At the DFT (PBE) level, Sc$_2$TaSbN$_4$ (P$\bar{6}$m2) shows a lattice parameter a of 3.152 Å, a length of lattice vector c of 11.13 Å, a ρ$_{calc}$ of 7.781 g/cm³ and a mean nearest-neighbor separation of 2.254 Å.

According to DFT (PBE), Dy2FeNi2B6 (Cmmm) has a lattice parameter a of 7.735 Å, a b of 8.682 Å and a length of lattice vector c of 3.455 Å.

According to r2SCAN meta-GGA, Y$_2$TaNbO$_8$ (C2) (+3% uniaxial strain along [010]) has a lattice parameter a of 6.994 Å, a b of 11.31 Å, a length of lattice vector c of 5.044 Å, a ρ$_{calc}$ of 6.405 g/cm³, a mean nearest-neighbor separation of 1.956 Å and a shortest Ta nearest-neighbour distance of 1.870 Å.

In experiments on unstrained Ti2AlC0.5N0.5 (alloy, hexagonal, P63/mmc), the density is 4.2 g/cm³ (polycrystal, experimental density). At the DFT (PBEsol) level, Ti$_4$Al$_2$CN (P$\bar{3}$m1) (-0.5% biaxial strain in the (0001) plane) shows a lattice parameter a of 2.989 Å, a length of lattice vector c of 13.60 Å, a ρ$_{calc}$ of 4.285 g/cm³, a mean nearest-neighbor separation of 2.260 Å, a shortest C nearest-neighbour distance of 2.076 Å and a longest C–neighbour distance in the first coordination sphere of 2.076 Å.

Experimentally, ZrRuP (Pnma) has a = 6.401, b = 3.868, c = 7.32 Å (on the paper's own axes). At the r2SCAN meta-GGA level, ZrRuP (Pnma) (-1% uniaxial strain along [001]) shows a lattice parameter a of 6.465 Å, a b of 3.895 Å, a length of lattice vector c of 7.243 Å, a ρ$_{calc}$ of 8.131 g/cm³, a mean nearest-neighbor separation of 2.512 Å and a shortest P nearest-neighbour distance of 2.396 Å.

According to DFT (PBEsol), FeNi$_2$Ge (P4/mmm) (+1% biaxial strain in the (001) plane) (remark: not the ground state) has a lattice parameter a of 3.566 Å, a length of lattice vector c of 3.551 Å, a ρ$_{calc}$ of 9.041 g/cm³, a mean nearest-neighbor separation of 2.516 Å, a shortest Ni nearest-neighbour distance of 2.516 Å and a longest Ni–neighbour distance in the first coordination sphere of 2.521 Å.

According to PBE+U, CsMn$_2$F$_7$ (Cmmm) has a lattice parameter a of 6.427 Å, a b of 12.97 Å and a length of lattice vector c of 3.890 Å.

At the DFT (PBEsol) level, HfSiC$_2$ (Cm) shows a lattice parameter a of 5.711 Å, a b of 3.297 Å, a length of lattice vector c of 22.12 Å, a ρ$_{calc}$ of 7.384 g/cm³, a mean nearest-neighbor separation of 1.967 Å and a β angle of the conventional unit cell of 95.05 deg.

At the r2SCAN meta-GGA level, CuCdInO$_3$ (P3m1) (at 10 GPa) shows a lattice parameter a of 3.257 Å, a length of lattice vector c of 7.531 Å, a ρ$_{calc}$ of 8.128 g/cm³, a mean nearest-neighbor separation of 2.173 Å, a shortest O nearest-neighbour distance of 2.107 Å and a longest O–neighbour distance in the first coordination sphere of 2.440 Å.

When Nb2O5 (phase not stated) is measured, the density is 4.55 g/cm³. According to DFT (PBE), diniobium pentoxide (I4/mmm) has a lattice parameter a of 5.253 Å, a length of lattice vector c of 9.619 Å, a ρ$_{calc}$ of 3.326 g/cm³ and a mean nearest-neighbor separation of 1.911 Å.

According to DFT (PBEsol), MnCu3 (Cmmm) (+0.75% uniaxial strain along [010]) (remark: not the ground state) has a lattice parameter a of 5.148 Å, a b of 7.205 Å, a length of lattice vector c of 2.578 Å, a ρ$_{calc}$ of 8.530 g/cm³, a mean nearest-neighbor separation of 2.562 Å and a shortest Cu nearest-neighbour distance of 2.562 Å.

According to r2SCAN meta-GGA, Co$_4$GeSi$_3$ (P2$_1$) (+2.4% uniaxial strain along [010]) has a lattice parameter a of 5.255 Å, a b of 6.142 Å, a length of lattice vector c of 5.852 Å, a ρ$_{calc}$ of 6.903 g/cm³, a mean nearest-neighbor separation of 2.283 Å and a shortest Co nearest-neighbour distance of 2.271 Å.

When GaSb (F-43m) is measured, a = 6.09 Å (single crystal, 300 K) and the density is 5.6137 g/cm³ (single crystal, 298 K). At the DFT (PBEsol) level, gallium(III) antimonide shows a lattice parameter a of 6.116 Å, a ρ$_{calc}$ of 5.559 g/cm³ and a mean nearest-neighbor separation of 2.648 Å.

In experiments on Zn (P63/mmc), a = 2.66, c = 4.94 Å (hcp, 298 K) and the density is 7.133 g/cm³ (hexagonal, 293 K). At the DFT (PBEsol) level, hcp zinc metal (P6$_3$/mmc) shows a lattice parameter a of 2.603 Å, a length of lattice vector c of 4.777 Å, a ρ$_{calc}$ of 7.744 g/cm³ and a mean nearest-neighbor separation of 2.603 Å.

At the DFT (PBEsol) level, Ni$_2$AuAg (Pmm2) shows a lattice parameter a of 2.716 Å, a b of 4.320 Å, a length of lattice vector c of 4.706 Å, a ρ$_{calc}$ of 12.70 g/cm³, a mean nearest-neighbor separation of 2.661 Å and a shortest Ag nearest-neighbour distance of 2.680 Å.

In experiments on unstrained TaRu (L1_0, P4/mmm), the density is 14.83 g/cm³. In experiments on unstrained TaRu (P4/mmm), a = 3.053, c = 3.389 Å (diffraction). At the DFT (PBE) level, TaRu (P4/mmm) (-2% biaxial strain in the (001) plane) shows a lattice parameter a of 2.998 Å, a length of lattice vector c of 3.505 Å, a ρ$_{calc}$ of 14.86 g/cm³, a mean nearest-neighbor separation of 2.751 Å, a shortest Ta nearest-neighbour distance of 2.751 Å and a longest Ta–neighbour distance in the first coordination sphere of 3.505 Å.